Simulation summary

compound & symmetry & theory & calculated band gap [eV] & experiment \\
\hline
Be2GeO4 & I-42d & hybrid DFT (HSE06) & 6.0 & - \\
TeO2 & P-421c & hybrid DFT (HSE06) & 4.7 & TeO2 (P41212): band gap = 3.58 eV (powder, 295 K, diffuse reflectance) \\
Ba3Si2B6O16 & P-1 & HSE06 with spin-orbit coupling & 7.4 & - \\
calcium manganese oxide CaMn$_{4}$O$_{5}$ & #87 & r2SCAN+U & 2.3 & - \\